Calculated properties

compound & space group & experiment & theory & remark & result \\
\hline
K$_{3}$ReCl$_{7}$ & Cm & - & r2SCAN+rVV10 & - & calculated least direct gap 2.05 eV; calculated band gap with spin-orbit coupling 1.78 eV \\
C$_{14}$H$_{16}$CdI$_{2}$N$_{4}$O$_{2}$ & C2/c & - & r2SCAN+rVV10 & - & calculated least direct gap 3.67 eV; calculated band gap with spin-orbit coupling 3.45 eV \\
Ba$_{4}$(CN$_{2}$)N$_{2}$ & Pnma & - & DFT-HSE06 & - & calculated least direct gap 2.12 eV; calculated band gap with spin-orbit coupling 2.01 eV \\
Ge$_{3}$TeSe$_{2}$ & P2$_{1}$/m & - & DFT-HSE06 & - & calculated least direct gap 0.99 eV; calculated band gap with spin-orbit coupling 0.42 eV; calculated least direct gap with spin-orbit coupling 0.95 eV \\
RbKCa$_{2}$Sb$_{2}$ & P4mm & - & DFT-HSE06 & - & calculated least direct gap 2.32 eV; calculated band gap with spin-orbit coupling 2.14 eV; calculated least direct gap with spin-orbit coupling 2.23 eV \\
C$_{20}$H$_{18}$O & P-1 & - & r2SCAN+rVV10 & - & calculated least direct gap 2.58 eV \\
Ca$_{3}$Cr$_{2}$H$_{12}$ & P-3m1 & - & DFT-HSE06 & - & calculated least direct gap 4.07 eV \\
Ba2TcO4 & I4/mmm & - & DFT-HSE06 & - & calculated least direct gap 3.07 eV \\
Sr$_{6}$MnN$_{5}$ & P6$_{3}$/mcm & - & DFT-HSE06 & - & calculated least direct gap 1.88 eV \\
In$_{2}$P$_{2}$O$_{7}$ & P2$_{1}$/c & - & DFT-r2SCAN & - & calculated least direct gap 4.18 eV \\
TlNpTiCl6 & P-31c & - & r2SCAN+U & - & calculated least direct gap 1.99 eV; calculated band gap with spin-orbit coupling 2.09 eV \\
Li$_{2}$Cr$_{3}$WO$_{8}$ & Cc & - & DFT-HSE06 & - & calculated least direct gap 1.54 eV \\
γ-Sr$_{2}$GeSe$_{4}$ & - & band gap 2.0 eV (optical) & GW (G0W0@r2SCAN) & - & calculated least direct gap 3.33 eV; quasiparticle weight at valence top 0.77; quasiparticle weight at conduction bottom 0.80; calculated band gap with spin-orbit coupling 3.23 eV; calculated least direct gap with spin-orbit coupling 3.30 eV \\
HfS3 & Cmcm & HfS3 (P21/m): band gap 1.95 eV; HfS3 (monoclinic ZrSe3-type, P21/m): smallest direct gap 2.3 eV (nanostructure, UV-vis-NIR absorption) & GW (G0W0@r2SCAN) & - & calculated least direct gap 2.19 eV; quasiparticle weight at valence top 0.77; quasiparticle weight at conduction bottom 0.79; calculated band gap with spin-orbit coupling 2.19 eV; calculated least direct gap with spin-orbit coupling 2.19 eV \\
CsUIrO$_{6}$ & Imma & - & DFT-HSE06 & - & calculated least direct gap 1.14 eV \\
ordered Cs$_{0.5}$K$_{1.5}$Te & Pmc2$_{1}$ & - & r2SCAN+rVV10 & - & calculated least direct gap 2.50 eV; calculated band gap with spin-orbit coupling 2.32 eV \\
Rb$_{6}$Sn$_{5}$I$_{6}$F$_{10}$ & C2/m & - & DFT-HSE06 & - & calculated least direct gap 2.15 eV; calculated band gap with spin-orbit coupling 2.03 eV; calculated least direct gap with spin-orbit coupling 2.03 eV \\
NaMg$_{3}$(HPO$_{4}$)$_{2}$(PO$_{4}$) & C2/c & - & DFT-r2SCAN & - & calculated least direct gap 6.28 eV \\
Pm(SeO$_{3}$)Cl & Pnma & - & DFT-r2SCAN & 4f levels left out & calculated least direct gap 5.09 eV \\
CsV2MoO8 & P-1 & - & DFT-HSE06 & - & calculated least direct gap 1.40 eV \\
Ge$_{3}$Se$_{2}$I$_{2}$ & C2/m & - & DFT-HSE06 & - & calculated least direct gap 1.17 eV; calculated band gap with spin-orbit coupling 1.10 eV; calculated least direct gap with spin-orbit coupling 1.12 eV \\
C$_{20}$H$_{11}$F$_{2}$NO$_{2}$ & P-1 & - & DFT-HSE06 & - & calculated least direct gap 2.78 eV; calculated band gap with spin-orbit coupling 2.78 eV \\
Na2Cu2ZrSe4 & C2/m & - & DFT-HSE06 & - & calculated least direct gap 0.39 eV; calculated band gap with spin-orbit coupling 0.36 eV; calculated least direct gap with spin-orbit coupling 0.36 eV \\
RbNbSi3O9 & P-6c2 & - & DFT-HSE06 & - & calculated least direct gap 5.14 eV; calculated band gap with spin-orbit coupling 5.12 eV \\